r²SCAN+SOC predicts that tetragonal Ru1 W8(110) [I4/mmm] (13.3 Å film) has a work function of 5.07 eV.
HSE06 predicts that monoclinic Fe1 Ir2 Ni8(001) [C2/m] (10.9 Å film) (remark: doubtful: the run may have ended in a false, metastable or unconverged electronic or spin state) has a work function of 4.27 eV.
HSE06 predicts that rhombohedral B4 Ni1(11-20) [R-3m] (8.7 Å film) has a work function of 5.27 eV.
r²SCAN+SOC predicts that the (001) surface of Ta2Pd4Au3 [C2/m] (16.3 Å film) has a work function of 4.90 eV.
PBEsol gives a slab model of the (110) surface of Pd2 Sc1 Y1 (about 7 Å thick, with Ni for the outermost Pd) a work function of 3.36 eV.
HSE06 predicts that tetragonal La1 N1 Ni1 Si1(100) [P4/nmm] (9.5 Å film) has a work function of 2.92 eV.
r2SCAN gives trigonal B1 Pt1(11-20) [P-3m1] (7.7 Å film) a work function of 5.18 eV.
r2SCAN predicts that monoclinic Co3 Pd2 Pt1(100) [C2/m] (21.9 Å film) has a work function of 4.60 eV.
rMS-RPBEl gives tetragonal In8 Sn1(001) [I4/mmm] (10.0 Å film) a work function of 3.74 eV.
PBEsol gives tetragonal Al4 Co2 Cu1(101) [I4/mmm] (11.0 Å film) a work function of 4.21 eV.
HSE06 predicts that the (10-10) surface of Ni2CuIn2 [P-3m1] (3.6 Å film) has a work function of 3.95 eV.
HISS gives monoclinic Al1 Ni4 Zn1(100) [C2/m] (15.3 Å film) a work function of 4.15 eV.
PBEsol predicts that trigonal Al4 Fe7 Ga1(10-10) [P-3m1] (10.5 Å film) has a work function of 4.35 eV.
LDA predicts that hexagonal Co1 P2 W1(11-20) [P6_3/mmc] (4.9 Å film) has a work function of 4.93 eV.
HSE06 predicts that the (100) surface of Pt3Cu4 [I4/mmm] (5.5 Å film) (remark: doubtful) has a work function of 5.50 eV.
LDA predicts that tetragonal Ni1 Si3 Sr1(100) [I4mm] (10.4 Å film) has a work function of 3.89 eV.
PBEsol gives hexagonal Al1 C2 Hf4 Te1(11-20) [P-6m2] (8.4 Å film) a work function of 3.63 eV.
HSE06 gives hexagonal Co4 Ni1 Pt1(11-20) [P6/mmm] (6.0 Å film) (remark: doubtful: the cells may be in different spin or electronic states, so their differences needn't come from the stated change) a work function of 4.68 eV.
In the lab, VSe2 (P-3m1) shows a work function of 5 eV (film, 1 layer, 300 K, synchrotron photoemission). optB88-vdW predicts that a sheet of VSe2 [P-6m2] (3 layers) (remark: doubtful) has a work function of 5.58 eV.
r2SCAN predicts that the (10-11) surface of Co4Cu [R-3m] (8.5 Å film) has a work function of 4.48 eV.
PBEsol predicts that the (010) surface of TiMo3 [Immm] (4.4 Å film) has a work function of 4.48 eV.
PBEsol gives a slab model of the (001) surface of In1 Pt3 Rh1 (about 8 Å thick ({110} on the underlying tetragonal axes), with Al for the outermost In) a work function of 5.28 eV.
r2SCAN predicts that the (100) surface of PuPt2Si2 [P4/nmm] (8.4 Å film) (remark: not the ground state) has a work function of 4.26 eV.
HISS gives tetragonal Mo1 Nb5(110) [P4/mmm] (6.9 Å film) a work function of 4.76 eV.
HSE06 predicts that tetragonal Nb1 Ru2 Ti1(110) [P4/mmm] (4.3 Å film) has a work function of 4.37 eV.
PBEsol gives tetragonal Cu1 In1(100) [I4/m] (4.7 Å film) a work function of 4.21 eV.
HSE06 predicts that the (10-10) surface of Y3Pt2AgIn3 [P-62m] (6.7 Å film) has a work function of 3.38 eV.
vdW-DF-cx predicts that the (11-20) surface of IrRh2Pt [R-3m] (6.8 Å film) has a work function of 4.62 eV.
HISS predicts that trigonal In2 Mg1 Rh3(11-20) [P-3m1] (8.9 Å film) has a work function of 4.43 eV.
HSE06 gives the (100) surface of AuCu2Zn [I-4m2] (3.8 Å film) (remark: doubtful) a work function of 4.54 eV.
r²SCAN+SOC predicts that tetragonal C1 Mo1 Ti1(110) [I4_1md] (4.5 Å film) has a work function of 3.44 eV.
optB86b-vdW gives the (111) surface of VPd3 [Pm-3m] (11.1 Å film) a work function of 5.12 eV.